Compound	Symmetry	Case	experimental value	Functional	Remark	Result
CoSi	Fm-3m	-	-	PBEsol	-	atomic volume 12 Å³/atom
Zn6S3Te2Se	P31m	-	-	PBE	-	harmonic average of the effective mass of holes over crystal directions 0.271 m0; GH 26.61 GPa; Young's modulus (Voigt–Reuss–Hill average) 68.76 GPa; elastic tensor component C11 91.76 GPa; elastic tensor component C12 39.35 GPa
Nb2CAs MAX phase	-	-	-	TPSS	-	density of states N(E) averaged over approximately EF ± 0.2 eV 0.350 states/eV per atom
Ta2NbN3	Cm	-2% (001) biaxial strain	-	PBEsol	-	longest Ta bond length in the first coordination shell 2.241 Å; strain perpendicular to the (001) plane 1.205 %
TaWMo2Se8	Cm	+2.25% uniaxial strain along [010]	-	LDA	-	atomic volume 20 Å³/atom
LuTaS2Se2	Pm	-	-	PBE+D3(BJ)	-	atomic volume 23 Å³/atom
cubic NaTaO3	Pm-3m	+3% shear strain between [110] and [001]	-	vdW-DF-C09	-	me* 0.39 m0
ScAl2	Fd-3m	constrained to the ScCo2 lattice	-	PET-OMat-S (machine-learned potential)	-	compression modulus 246 GPa
MgCdSeTe	Pmm2	constrained to the MgZnSeTe lattice	-	r²SCAN	-	wavenumber of the lowest-lying optical phonon at the Brillouin zone centre (negative if imaginary) 27.30 cm⁻¹
IrNi	P4/mmm	constrained to the CoNi lattice	-	PET-OMat-S (machine-learned potential)	-	elastic tensor component C44 281.3 GPa; Poisson's ratio νH in the Hill approximation 0.326; longitudinal sound velocity vl (polycrystalline) 6.851 km/s; isotropic aggregate VS 3.481 km/s; Debye temperature from elastic constants 525.0 K
GeC	-	two-dimensional crystal, uniaxial strain εxx = +1.6%, x ∥ shortest lattice vector	-	GFN1-xTB (tight binding)	-	calculated Eg (direct) 2.355 eV
BaMnSb2	I4/mmm	uniaxial strain ∥ [110]: +1.5%	unstrained BaMnSb2 (I4/mmm): volume = 31.22 Å³/atom (diffraction)	r²SCAN	-	atomic volume 31 Å³/atom
CdCuO2	P4/mmm	-	-	vdW-DF-C09	-	density of states N(E) averaged over approximately EF ± 0.2 eV 0.203 states/eV per atom; ⟨vF⟩ 5.881 10⁵ m/s
SnSi3O8	C2	uniaxial strain ∥ [010]: +1.5%	-	rigid-ion Morse (force field)	-	atomic volume 15 Å³/atom
Cr4N	P-43m	-	-	revPBE	doubtful: it includes the strain energy of another functional's geometry	formation energy per atom 0.4 eV atom⁻¹
Hg4Zn4S7Se	P3m1	-	-	Stillinger-Weber (force field)	-	elastic tensor component C44 24.88 GPa
PtTe2	P-3m1	-	-	PBE+D3(BJ)	doubtful	⟨vF⟩ 5.660 10⁵ m/s
ZrTiI8	C2	-0.5% biaxial strain in the (100) plane	-	PBE+D3(BJ)	-	strain energy Es 0.251 meV atom⁻¹; average of the two in-plane principal stresses (tension taken as positive) -0.186 GPa
Sb	Pm-3m	at p = 4.5 GPa	-	r²SCAN	-	density of states N(E) averaged over approximately EF ± 0.2 eV 0.438 states/eV per atom; ⟨vF⟩ 16.57 10⁵ m/s
delta′-NbN	-	uniaxial strain ∥ [0001]: -1%	-	PET-OMAD-S (machine-learned potential)	without LO-TO splitting	maximum zone-center phonon frequency (no LO-TO splitting) 664 cm⁻¹
Co2OS	R-3m	spin-unpolarized	-	PBEsol	doubtful	density of states N(E) averaged over approximately EF ± 0.4 eV 1.310 states/eV per atom
HfSi3O8	Immm	-	-	PBE	-	formation energy per atom -2.7 eV atom⁻¹
MnFe2Ni3	Pmma	+1.5% axial strain along [001] at fixed cross-section	-	PBE	-	net spin moment 1.6 μB/atom
InCu3O2	P2	+1.2% (001) biaxial strain	-	PBE	-	longest O bond length in the first coordination shell 1.893 Å; strain perpendicular to the (001) plane -2.065 %